When Cd2PCl2 (C2/m) is calculated with r2SCAN meta-GGA, the lowest zone-center optical phonon frequency (negative if imaginary) is -39.76 cm⁻¹, the mean electronic dielectric constant ε∞ is 5.025 and the long-wavelength refractive index n∞ averaged over polarisation directions is 2.242.

When cubic Ti3Ge (Pm-3n) is calculated with r2SCAN meta-GGA, the ΔEf is -0.4 eV/atom.

We ran SevenNet-0 (machine-learned potential) on orthorhombic InAuNi (Imma) (remark: doubtful: it relaxed to a cell whose proportions differ from the given one's by over 8%) and found that its cell volume per atom is 18 Å³ per atom.

When trigonal InLiSb (P-3m1) is calculated with PET-OMat-S (machine-learned potential), the cell volume per atom is 29 Å³ per atom.

We ran vdW-DF3-opt2 on MoPt2-type Ni2V and found that its cell volume per atom is 11 Å³ per atom. In experiments on it, the volume is 11.57 Å³/atom (diffraction).

When MgHf2Sn (P4/mmm) is calculated with OFR2, the N(E) within ~0.2 eV of EF is 0.724 states/eV per atom and the average electron speed at the Fermi level is 4.595 10⁵ m/s.

We ran LAK on FeAlGe (P4/nmm) (remark: doubtful: it includes the strain energy of another functional's geometry) and found that its ΔEf is 0.2 eV/atom.

When tetragonal InMoHf2 (P4/mmm) is calculated with WC, the N(E) within ~0.2 eV of EF is 0.563 states/eV per atom, the average electron speed at the Fermi level is 4.284 10⁵ m/s, the G_VRH is 56.54 GPa, the Hill Young's modulus EH is 148.7 GPa, the C11 is 224.2 GPa and the C12 is 101.8 GPa.

When trigonal BiInCsH (P3m1) is calculated with SG4, the ΔEf is -0.2 eV/atom.

When orthorhombic NbHf3CN3 (Immm) is calculated with r2SCAN+SOC, the cell volume per atom is 12 Å³ per atom.

We ran r2SCAN meta-GGA on tetragonal Ni2ZrZn (P4/mmm) (on the lattice of MgZrNi2) and found that its bulk resistivity × MFP, basal plane is 10.54 10⁻¹⁶ Ω m² and its ρλ figure of merit for c-axis transport is 11.13 10⁻¹⁶ Ω m².

We ran HSE06 hybrid DFT on tetragonal silicon disulfide (+0.8% biaxial strain in the (110) plane) and found that its calculated energy band gap is 4.2 eV.

When AlAsS4 (I-4) is calculated with r2SCAN meta-GGA, the ρ is 2.627 g/cm3, the nearest-neighbor distance averaged over all atoms is 2.197 angstrom, the a-axis lattice constant is 5.706 angstrom, the length of lattice vector c is 8.935 angstrom and the average Al-site bond length (4 nearest neighbors) is 2.266 angstrom.

When tetragonal ZrHfSi2As2 (P4mm) is calculated with LAK, the cell volume per atom is 18 Å³ per atom.

We ran DFT (PBEsol) on monoclinic ZnCdMg2Se4 (Cm) (+1.6% biaxial strain in the (001) plane) (remark: without LO-TO splitting) and found that its highest-frequency Γ mode without LO–TO splitting is 286 cm⁻¹.

We ran DFT (PBEsol) on monoclinic Au2RbCs3Sb2 (Pm) and found that its hole effective mass mh* harmonically averaged over directions is 1.158 mₑ, its G_VRH is 5.36 GPa, its Hill Young's modulus EH is 14.35 GPa, its Hill-averaged Poisson ratio is 0.339 and its longitudinal acoustic velocity (polycrystalline average) is 1.929 km/s.

When orthorhombic Hg5ZnTe6 (I222) is calculated with HSE06 hybrid DFT (remark: doubtful: it includes the strain energy of another functional's geometry), the ΔE_mix vs. P6422 ZnTe and P6422 HgTe is 3.628 meV atom⁻¹.

When hexagonal yttrium fluoroselenide (P-6m2) is calculated with DD-RSH-CAM, the calculated minimum direct band gap is 2.646 eV.

When Ag2ZnSiTe4 (I-42m) is calculated with MACE-MPA-0 (machine-learned potential), the cell volume per atom is 31 Å³ per atom.

We ran HSE06 hybrid DFT on chalcopyrite zinc tin arsenide and found that its a-axis lattice constant is 5.885 angstrom, its length of lattice vector c is 11.79 angstrom, its ρ is 5.433 g/cm3, its nearest-neighbor distance averaged over all atoms is 2.518 angstrom, its shortest Sn–X distance (X in the first shell) is 2.618 angstrom and its maximum distance from Sn to its first-shell neighbors is 2.618 angstrom. In the lab, it shows a = 5.851, c = 11.703 Å (experimental value quoted from earlier work) and a density of 5.53 g/cm³ (298 K, pycnometry).

When WAlSe2S2 (Cmmm) is calculated with SevenNet-l3i5 (machine-learned potential), the cell volume per atom is 21 Å³ per atom.

When WMoGe4 (C2/m) is calculated with r2SCAN meta-GGA, the N(E) within ~0.2 eV of EF is 0.181 states/eV per atom.

When tetragonal InZn2Ti3 (P4/mmm) is calculated with HSEsol, the N(E) within ~0.2 eV of EF is 0.747 states/eV per atom.

We ran r2SCAN meta-GGA on orthorhombic Ta2Zr2SiGe (Imma) (+2% biaxial strain in the (001) plane, other dimensions held) and found that its nearest-neighbor distance averaged over all atoms is 2.782 angstrom, its shortest Zr–X distance (X in the first shell) is 2.842 angstrom and its maximum distance from Zr to its first-shell neighbors is 2.877 angstrom.